Calculated properties

crystal  symmetry  system  experiment  method  remark  result
kotulskite (PdTe)  -  phosphorus incorporated on the tellurium sublattice, 1 out of 16  -  r2SCAN  -  lattice parameter a 4.146 Å; unit-cell parameter c 5.751 Å; average of the 6 shortest interatomic distances from the doping site 2.503 Å; relative variation of the volume per atom -1.489 %
wolframite-type ScNbO<sub>4</sub>  P2/c  indium incorporated on the scandium sublattice, 1 out of 4  -  HSE06  -  lattice parameter a 4.817 Å; b-axis length 5.708 Å; unit-cell parameter c 5.097 Å; average of the 6 shortest interatomic distances from the doping site 2.159 Å; relative variation of the volume per atom 1.054 %
ordered CaGa<sub>0.5</sub>Al<sub>0.5</sub>  Cmcm  indium incorporated on the gallium sublattice, 1 out of 8  -  r2SCAN  -  lattice parameter a 9.306 Å; b-axis length 7.691 Å; unit-cell parameter c 5.570 Å; average of the 2 shortest interatomic distances from the doping site 2.810 Å; relative variation of the volume per atom 1.367 %
ZrAuGa2  P4/mmm  Al substituting for Ga, 1 in 16  -  r2SCAN  -  lattice parameter a 4.191 Å; unit-cell parameter c 3.976 Å; average of the 12 shortest interatomic distances from the doping site 2.897 Å; relative variation of the volume per atom 0.001 %
gamma-Nb<sub>4</sub>N<sub>3</sub>  -  -  a = 4.386, c = 8.683 Å (γ)  r2SCAN  -  lattice parameter a 4.396 Å; unit-cell parameter c 8.616 Å
LaPdSn<sub>2</sub>  Cmcm  -  -  r2SCAN  -  lattice parameter a 4.563 Å; b-axis length 19.21 Å; unit-cell parameter c 4.633 Å; theoretical density 7.895 g/cc; mean NN distance 2.843 Å; shortest interatomic distance 2.595 Å
Fe3ZnC  Pm-3m  Au substituting for Zn, 1 in 8  -  r2SCAN  -  lattice parameter a 3.827 Å; average of the 12 shortest interatomic distances from the doping site 2.748 Å; relative variation of the volume per atom 0.731 %
α-MoB2  P6/mmm  Zn substituting for Mo, 1 in 8  -  r2SCAN  -  lattice parameter a 3.019 Å; unit-cell parameter c 3.323 Å; average of the 12 shortest interatomic distances from the doping site 2.404 Å; relative variation of the volume per atom 0.126 %
CuMn<sub>2</sub>InSe<sub>4</sub>  I-42m  -  a = 5.811, c = 11.574 Å (powder X-ray diffraction)  PBEsol  -  lattice parameter a 5.709 Å; unit-cell parameter c 11.52 Å
ScAuZnAl  -  (110) slab, thickness ≈ 9 Å  -  PBEsol  -  lattice parameter a 4.542 Å; b-axis length 6.423 Å; mean NN distance 2.696 Å; z<sub>max</sub> − z<sub>min</sub> of the atomic positions 7.768 Å
SrPtCu<sub>4</sub>  P-6m2  sodium incorporated on the strontium sublattice, 1 out of 6  -  PBEsol  -  lattice parameter a 5.161 Å; unit-cell parameter c 4.078 Å; average of the 18 shortest interatomic distances from the doping site 3.153 Å; relative variation of the volume per atom -1.244 %
Zr<sub>2</sub>Ag  I4/mmm  indium incorporated on the silver sublattice, In doping level: 11.1%  -  PBEsol  -  lattice parameter a 3.182 Å; unit-cell parameter c 12.22 Å; average of the 12 shortest interatomic distances from the doping site 3.056 Å; relative variation of the volume per atom 0.633 %
CaC<sub>2</sub>  P4<sub>2</sub>/mnm  -  CaC2 (I4/mmm): density 2.222 g/cm³  HSE06  -  lattice parameter a 4.408 Å; unit-cell parameter c 5.349 Å; theoretical density 2.048 g/cc; mean NN distance 1.663 Å; Ca–neighbour distance averaged over the 2 closest atoms 2.493 Å
InAl3N4  R3m  -  -  HSE06  -  lattice parameter a 3.188 Å; unit-cell parameter c 31.59 Å; theoretical density 4.510 g/cc; mean NN distance 1.906 Å; shortest interatomic distance 1.855 Å
LaY<sub>2</sub>Sc<sub>3</sub>O<sub>9</sub>  P1  -  -  r2SCAN  -  lattice parameter a 3.385 Å; b-axis length 7.044 Å; unit-cell parameter c 8.507 Å
GdH<sub>2</sub>O<sub>2</sub>Cl  P2<sub>1</sub>/m  hafnium incorporated on the gadolinium sublattice, 1 out of 4  -  PBEsol  -  lattice parameter a 6.185 Å; b-axis length 3.594 Å; unit-cell parameter c 6.484 Å; average of the 6 shortest interatomic distances from the doping site 2.189 Å; relative variation of the volume per atom -1.707 %
Mg3Pb5S8  Amm2  -  -  r2SCAN  -  lattice parameter a 5.822 Å; b-axis length 7.983 Å; unit-cell parameter c 16.19 Å
Na<sub>2</sub>NiO<sub>2</sub>  Immm  aluminum incorporated on the nickel sublattice, with 25% aluminum and -0.5% equibiaxial strain parallel to (100) in the ordered crystal's frame  -  PBEsol  -  lattice parameter a 2.874 Å; b-axis length 4.542 Å; unit-cell parameter c 9.367 Å; average of the 4 shortest interatomic distances from the doping site 1.833 Å; relative variation of the volume per atom 1.226 %
Ti6IrPd  Pm-3  -  -  r2SCAN  -  lattice parameter a 5.017 Å
Sr<sub>2</sub>RhCoSi<sub>2</sub>  P-4m2  -  -  r2SCAN  -  lattice parameter a 3.983 Å; unit-cell parameter c 9.076 Å
hexagonal Ga<sub>2</sub>S<sub>3</sub>  P6<sub>1</sub>  arsenic incorporated on the sulfur sublattice (site 1 of 3), 1 out of 18  -  r2SCAN  -  lattice parameter a 6.490 Å; unit-cell parameter c 18.20 Å; average of the 3 shortest interatomic distances from the doping site 2.420 Å; relative variation of the volume per atom 0.596 %
ordered Sn<sub>0.25</sub>Ge<sub>0.75</sub>  Cm  -  -  r2SCAN  -  lattice parameter a 7.244 Å; b-axis length 4.183 Å; unit-cell parameter c 27.43 Å
LaScZn<sub>2</sub>  P4/mmm  hafnium incorporated on the lanthanum sublattice, 1 out of 8  -  r2SCAN  -  lattice parameter a 3.467 Å; unit-cell parameter c 7.178 Å; average of the 14 shortest interatomic distances from the doping site 3.270 Å; relative variation of the volume per atom -2.477 %
BaO<sub>6</sub>Cl<sub>2</sub>  Fdd2  nitrogen incorporated on the oxygen sublattice (site 2 of 3), 1 out of 24  -  HSE06  -  lattice parameter a 11.97 Å; b-axis length 13.44 Å; unit-cell parameter c 7.811 Å; average nearest-neighbor distance at the doped site 1.487 Å; relative variation of the volume per atom 0.671 %
CsCl-type PdCu  -  rhodium incorporated on the palladium sublattice, 1 out of 16  -  r2SCAN  -  lattice parameter a 2.977 Å; average of the 8 shortest interatomic distances from the doping site 2.564 Å; relative variation of the volume per atom -0.239 %
rock-salt BaO  Fm-3m  Hf substituting for Ba, 1 in 16  -  PBEsol  -  lattice parameter a 5.404 Å; average of the 6 shortest interatomic distances from the doping site 2.160 Å; relative variation of the volume per atom -4.614 %
PH4I  P4/nmm  Sb substituting for P, 1 in 8  -  r2SCAN+D3(BJ)  -  lattice parameter a 6.291 Å; unit-cell parameter c 4.674 Å; average of the 4 shortest interatomic distances from the doping site 1.688 Å; relative variation of the volume per atom 2.158 %
alpha-SrGeP<sub>2</sub>O<sub>8</sub>  -  silicon incorporated on the phosphorus sublattice, 1 out of 8  -  HSE06  -  lattice parameter a 16.38 Å; b-axis length 5.105 Å; unit-cell parameter c 8.002 Å; average of the 4 shortest interatomic distances from the doping site 1.619 Å; relative variation of the volume per atom 0.570 %
ordered Hg<sub>0.5</sub>Zn<sub>0.5</sub>Te  P3m1  -  -  PBEsol  -  lattice parameter a 4.435 Å; unit-cell parameter c 7.327 Å; theoretical density 6.935 g/cc; mean NN distance 2.685 Å; Hg–neighbour distance averaged over the 4 closest atoms 2.789 Å
Sc<sub>4</sub>Rh<sub>5</sub>In  P4/mmm  -  -  r2SCAN  -  lattice parameter a 3.223 Å; unit-cell parameter c 15.89 Å; theoretical density 8.142 g/cc; mean NN distance 2.765 Å; shortest interatomic distance 2.749 Å
akimotoite (MgSiO<sub>3</sub>)  -  niobium incorporated on the silicon sublattice, 1 out of 8  -  r2SCAN  -  lattice parameter a 4.813 Å; unit-cell parameter c 13.60 Å; average of the 6 shortest interatomic distances from the doping site 2.020 Å; relative variation of the volume per atom 3.779 %
Li2CrO2F  P-3m1  Zn substituting for Li, 1 in 8  -  r2SCAN  not the ground state  lattice parameter a 2.903 Å; unit-cell parameter c 7.136 Å; average of the 6 shortest interatomic distances from the doping site 2.063 Å; relative variation of the volume per atom 1.230 %